First-principles data

Task: estimate the GGA-PBEsol result for the cesium mercury telluride Cs2HgTe [Fm-3m, #225] (remark: without LO-TO splitting).
Answer: highest zone-center phonon frequency 74 cm-1

Task: estimate the GGA-PBEsol result for NiPt intermetallic [R-3m, #166].
Answer: Drude plasma energy (along c) 6.106 eV, resistivity times mean free path, ρλ (mean over directions) 4.913 10⁻¹⁶ Ω m², resistivity times mean free path, ρλ (in the basal plane) 4.573 10⁻¹⁶ Ω m² and resistivity times mean free path, ρλ (along c) 5.768 10⁻¹⁶ Ω m²

Q: What does LDA give for SrLiSn intermetallic [P63/mmc, #194] (ε_biax = +0.5% in the (0001) plane)?
A: The energy relative to the unstrained cell is 0.343 meV/atom and the mean in-plane stress, positive in tension is 0.469 GPa.

Task: estimate the PET-MAD-S 1.6 (machine-learned potential) result for Mg7SeSTe5 [Cm, #8].
Answer: bulk modulus 39 GPa

Task: estimate the PET-OMat-S (machine-learned potential) result for SnGe2Si3N8 [C2/m, #12].
Answer: bulk modulus 230 GPa

Q: What does GGA-PBEsol give for the scandium aluminum oxide ScAlO3 [C2/m, #12]?
A: The shortest distance from Sc to its first shell of neighbours is 2.032 Å and the longest distance from Sc to its first shell of neighbours is 2.169 Å.

Q: What does rev-vdW-DF2 give for the scandium zinc indium oxide ScZnInO4 [R3m, #160] (ε_biax = +1.5% in the (0001) plane)?
A: The energy relative to the unstrained cell is 5.185 meV/atom and the mean in-plane stress, positive in tension is 4.242 GPa.

Q: What does GGA-PBE give for HfZrTi2O8 [Pm] (+1% uniaxial strain along [001])?
A: The computed band gap is 3.40 eV.

Task: estimate the GGA-PBEsol result for Zr5C2N3 [R-3m] (-1.2% biaxial strain in the (0001) plane).
Answer: lattice constant a 3.219 Å, lattice constant c 40.13 Å, density 7.225 g/cm³, mean distance to the nearest neighbour 2.279 Å, shortest distance from C to its first shell of neighbours 2.278 Å and longest distance from C to its first shell of neighbours 2.289 Å

Q: What does PBE0@PBE give for a two-dimensional crystal of Mo2SSe3 (remark: doubtful)?
A: The electron affinity is 3.54 eV.

Q: What does PET-OMAD-S+D3(BJ) (machine-learned potential) give for the potassium tin phosphide KSnP [P63mc, #186] (keeping the KSnAs lattice)?
A: The shear modulus (Hill average) is 16.92 GPa, the Young's modulus (Hill average) is 41.34 GPa, the elastic constant C11 is 49.62 GPa, the elastic constant C12 is 14.70 GPa, the elastic constant C13 is 14.63 GPa and the elastic constant C33 is 37.61 GPa.

Task: estimate the LDA result for half-Heusler ScNiBi [F-43m, #216] (ε_biax = -2.4% in the (001) plane) (remark: without LO-TO splitting).
Answer: highest zone-center phonon frequency 249 cm-1

Task: estimate the rev-vdW-DF2 result for the actinium bromide AcBr3 [P63/m, #176] (remark: doubtful).
Answer: hole mass (harmonic mean over directions) 0.959 m_e

Q: What does AM05 give for MnCoPtNi5 intermetallic [Immm, #71] (remark: doubtful: it includes the strain energy of another functional's geometry)?
A: The formation energy is -0.05 eV/atom.

Q: What does PET-OMat-S (machine-learned potential) give for K2MgZnH6 [Fm-3m]?
A: The lowest optical phonon at the zone centre (negative if imaginary) is 140.7 cm⁻¹.

Task: estimate the GGA-PBE result for SnSiGe8C2 [Cm, #8] (ε_biax = -1.6% in the (010) plane).
Answer: computed band gap 0.00 eV

Task: estimate the CHGNet 0.3.0 (machine-learned potential) result for the gallium aluminum nitride GaAlN2 [P3m1, #156] (ε_biax = -2.4% in the (11-20) plane).
Answer: energy relative to the unstrained cell 10.38 meV/atom and mean in-plane stress, positive in tension -6.187 GPa

Task: estimate the rev-vdW-DF2 result for 3C-SiC [F-43m].
Answer: formation energy -0.29 eV/atom
Experimentally, it has a formation enthalpy of -65.3 kJ/mol (cubic, beta, 298.15 K).

Task: estimate the GGA-PBE result for GeSi3C4 [Cm, #8].
Answer: computed band gap 0.00 eV

Q: What does RPBE give for PbSi4C5 [R3m] (-2.4% biaxial strain in the (0001) plane)?
A: The computed band gap is 0.19 eV.

Q: What does PBE+SOC give for ZrTiSi4 [F222] (+3% uniaxial strain along [001])?
A: The density of states within about 0.2 eV of the Fermi level is 0.369 states/eV per atom.

Task: estimate the MACE-MPA-0 (machine-learned potential) result for HfZrGe2O8 [P2, #3].
Answer: formation energy -2.61 eV/atom

Q: What does PET-OMAD-S (machine-learned potential) give for chalcopyrite CuGaSe2 [I-42d] (+0.8% biaxial strain in the (001) plane)?
A: The volume is 21.6 Å³/atom.
In experiments on unstrained CuGaSe2 (I-42d), the volume is 21.76 Å³/atom (293 K, diffraction).

Task: estimate the GGA-PBEsol result for a sheet of TiBr2 (+1.2% uniaxial strain along a shortest lattice vector).
Answer: ionization energy 4.31 eV